Calculated properties

With r2SCAN+D4, we obtain for a neutral As vacancy (site 1 of 2) in Al4SbAs3 (P-42m) (under +1.5% of biaxial strain in the (001) plane, 64-atom cell, from the pure elements) (remark: doubtful: it includes the strain energy of another functional's geometry) a defect formation enthalpy ΔH_f of 4.55 eV. With r2SCAN0, we obtain for the point defect Bi_Ti in C₂SiTi (P6₃mc, hexagonal) (25% Bi) a calculated largest spacing between adjacent energy levels near the Fermi level of 0.795 eV and a calculated electronic gap between occupied and empty levels of 0.000 eV. With MEAM (force field), we obtain for the (001) surface plane of Co₄Fe (Immm, orthorhombic) (6.3 Å film) a surface formation energy of 2.06 J/m2. Calculations on the (001) surface of alpha-Sr2VO4 (I4/mmm) (12.6 Å film) with r²SCAN yield a density of states within about 0.2 eV of the Fermi energy of 0.325 states/eV per atom, a spin polarisation near the Fermi level of 96.27 % and a maximum local spin moment of 0.783 Bohr magnetons. Calculations on the point defect In_Bi (site 1 of 3) in trigonal Bi₂Pt (P31m, trigonal) (1 in 18) with r²SCAN yield a density of states within about 0.4 eV of the Fermi energy of 0.396 states/eV per atom. Calculations on the point defect Va_Bi (q = 0) in Bi₂GeO₅ (Cmc2₁, orthorhombic) (32-atom cell, from the pure elements) with SevenNet-l3i5 (machine-learned potential) yield a defect formation enthalpy ΔH_f of 6.47 eV. Calculations on the (110) surface plane of C₂TaZr (P4/mmm, tetragonal) (4.6 Å film) with GGA-PBEsol yield an electron work function of 3.11 eV. Calculations on O₆SnTi₂ (C222, orthorhombic) with r²SCAN (remark: doubtful) yield a hole eff. mass (directional harmonic avg.) of 2.748 m_0. Calculations on the point defect Geᵢ (q = 0) in diamond-cubic Ge (Fd3̄m, cubic) (32-atom cell) with GGA-PBE (remark: doubtful) yield a density of states within about 0.4 eV of the Fermi energy of 0.233 states/eV per atom. Calculations on the point defect Se_Cl (site 3 of 3) in BrCl₃Cu₄ (P3m1, trigonal) (1 in 12) with GGA-PBEsol yield an energy of substitution of 0.65 eV. Calculations on the (112̄0) surface plane of AsGa₂P (P3m1, trigonal) (5.9 Å film) with GGA-PBEsol yield a surface formation energy of 0.72 J/m2. Calculations on the (10-10) surface of C14 Be2Fe (P63/mmc) (3.6 Å film) with GGA-PBEsol yield a density of states within about 0.2 eV of the Fermi energy of 0.512 states/eV per atom, a spin polarisation near the Fermi level of -16.39 % and a maximum local spin moment of 2.251 Bohr magnetons. With GGA-PBE, we obtain for WZrSi2 (Pmc21) a calculated VBM–CBM gap of 0.00 eV. Calculations on BiSSb₃SeTe₄ (Cm, monoclinic) with SevenNet-l3i5+D3(BJ) (machine-learned potential) yield a V/N of 29.5 Å^3/atom. With GGA-PBEsol, we obtain for a neutral N vacancy in Ta2W2CN (P2/m) (24-atom cell) a density of states within about 0.4 eV of the Fermi energy of 0.490 states/eV per atom. Calculations on As₄MoTa (P1, triclinic) with r²SCAN yield an a of 3.383 Å, a b lattice parameter of 4.912 Å, a lattice constant c of 7.015 Å, a calculated density of 9.081 g cm⁻³, an avg. NN distance r_NN of 2.587 Å and a mean separation ⟨d⟩ between tantalum and its 11 closest neighbors of 2.842 Å. Calculations on the (112̄0) surface plane of Pb₂SeTe (R3̄m, rhombohedral) (8.9 Å film) with HSE yield a calculated VBM–CBM gap of 1.44 eV. Experiment gives bulk PbSe0.5Te0.5 (alloy, Fm-3m) a band gap of 0.3 eV (300 K, optical gap). Calculations on the (001) surface plane of rock-salt MgS (Fm3̄m, cubic) (7.8 Å film) with PW91 (remark: doubtful: it includes the strain energy of another functional's geometry) yield a surface formation energy of 0.41 J/m2. Calculations on a (100) film of HgIn2 (about 9 Å thick, with Au for the outermost Hg) with GGA-PBEsol yield a calculated VBM–CBM gap of 0.00 eV. Calculations on GaAl (R-3m) with GGA-PBEsol yield a V/N of 17.0 Å^3/atom. With GGA-PBE, we obtain for a neutral Hf vacancy (site 1 of 2) in Hf3Zr2N5 (R-3m) (30-atom cell, from the pure elements) (remark: doubtful) a defect formation enthalpy ΔH_f of 2.38 eV. Calculations on the (010) surface of MgZnO2 (Cm) (8.2 Å film) with GGA-PBEsol yield an EA of 3.66 eV. With GGA-PBE, we obtain for the (100) surface plane of N₂TiVW₂ (Imm2, orthorhombic) (8.4 Å film) an electron work function of 3.84 eV. Calculations on the (112̄0) surface plane of C₂SiSn (P3m1, trigonal) (8.4 Å film) with GGA-PBEsol (remark: doubtful: it includes the strain energy of another functional's geometry) yield a surface formation energy of 1.85 J/m2. With SevenNet-l3i5 (machine-learned potential), we obtain for Cd₂Mg₄O₇Zn (Cm, monoclinic) a transverse acoustic velocity v_T in polycrystalline form of 3.530 km s⁻¹ and a Debye temperature from elastic constants of 528.0 K. With LAK, we obtain for a 2D slab of InSe (R3m, rhombohedral) (2 layers) an ionization potential of 5.95 eV. With PET-OMat-S (machine-learned potential), we obtain for the (0001) surface plane of low quartz (O₂Si) (16.3 Å film) a surface formation energy of 2.23 J/m2. In the lab, O2Si (quartz, P3121) shows a mean surface energy of 0.78 J/m² (powder). With GGA-PBE, we obtain for a thin film exposing the (101̄0) face of CMo (about 8 Å thick, with P for the outermost C) an electron work function of 4.94 eV. Calculations on the (110) surface plane of Co (Fm3̄m, cubic) (12.4 Å film) with GGA-PBE yield a surface formation energy of 2.47 J/m2. As measured, Co (Fm-3m) has a mean surface energy of 2.282 J/m² (high temperature, near melting point). Calculations on the (110) surface of cubic SrF2 (Fm-3m) (10.4 Å film) with PW91 yield an ionization potential of 6.51 eV. As measured, SrF2 (Fm-3m) has an ionisation energy of 10.96 eV (printed as work function, counted from valence band top). With HSE06@PBE, we obtain for the point defect Ge_B in a sheet of BN (1 in 16) (remark: doubtful) an ionization potential of 5.79 eV. Calculations on the (010) surface plane of orthorhombic GeNi (Pnma, orthorhombic) (5.1 Å film) with LDA yield a surface formation energy of 1.83 J/m2.